compound; space group; method; volume [Å³/atom]; experiment
La4Ni2InB6; Cmmm; r2SCAN meta-GGA; 17; -
AlTa3; Cmcm; r2SCAN meta-GGA; 17; -
Bi2ClDyO4; P4/mmm; r2SCANh; 17; volume = 16.52 Å³/atom (diffraction)
CsCu5Se3; Pmma; r2SCAN meta-GGA; 21; volume = 20.49 Å³/atom (300 K, diffraction)
tolovkite (IrSbS); P213; r2SCAN meta-GGA; 19; IrSbS (Pca21): volume = 18.23 Å³/atom (diffraction)
SrCu3Sn4O12; Im-3; r2SCAN+U+rVV10; 11; -
Cu2Ga2HfZr; Pmc21; r2SCAN meta-GGA; 16; -
Ag3Se4Ta; P-43m; r2SCAN+rVV10; 29; -